| Crystal | Symmetry | System | Functional | Remark | Result | expt. |
|---|---|---|---|---|---|---|
| Al | Fm-3m | at 2.5 GPa | PBE | - | volume 16 Å³ per atom | Al (Fm-3m) at ambient pressure: volume 16.60 Å³/atom (diffraction) |
| InGaAlP3 | P3m1 | - | PBE | - | computed smallest direct gap 1.162 eV | - |
| ZrSiC2 | P3m1 | (0001)-plane biaxial strain: -3% | PBE | - | energy relative to the unstrained cell 18.82 meV/atom; mean in-plane stress, positive in tension -7.773 GPa | - |
| YNi2P2 | I4/mmm | - | PBEsol | - | lattice constant a 3.829 Å; lattice constant c 9.306 Å; density 6.531 g/cm³; mean distance to the nearest neighbour 2.385 Å | a = 3.859, c = 9.332 Å (powder) |
| TiN (titanium mononitride) | - | under uniaxial strain of -2.4% in the [110] direction | PBE | - | volume 9 Å³ per atom | unstrained TiN (Fm-3m): volume 9.49 Å³/atom (diffraction) |
| AgCu2In | P-6m2 | - | r2SCAN+D3(BJ)-ATM | - | density of states within about 0.2 eV of the Fermi level 0.326 states/eV per atom | - |
| purple gold (AuAl2) | - | (110)-plane biaxial strain: -0.8% | PET-OMat-S (machine-learned potential) | - | energy relative to the unstrained cell 0.417 meV/atom; mean in-plane stress, positive in tension -0.495 GPa | - |
| LiAg | R-3m | - | PET-OMAD-S (machine-learned potential) | - | shear modulus (Hill average) 14.49 GPa; Young's modulus (Hill average) 39.50 GPa; elastic constant C11 51.88 GPa; elastic constant C12 46.02 GPa; elastic constant C44 35.47 GPa; highest zone-centre vibration of the computed cell 373.9 cm⁻¹ | - |
| rocksalt tin(II) telluride | Fm-3m | - | PBE | - | volume 33 Å³ per atom | volume 31.45 Å³/atom (diffraction) |
| BeZnS2 | P3m1 | - | PBEsol | - | lattice constant a 3.596 Å; lattice constant c 5.959 Å; density 3.446 g/cm³; mean distance to the nearest neighbour 2.156 Å | - |
| beta-cristobalite silicon dioxide | I-42d | - | BKS (force field) | doubtful | volume 17 Å³ per atom | SiO2 (P3221): volume 12.56 Å³/atom (298 K, diffraction) |
| Heusler LiIrGa2 | - | - | LDA | - | density of states within about 0.2 eV of the Fermi level 0.379 states/eV per atom; mean Fermi velocity 8.255 10⁵ m/s | - |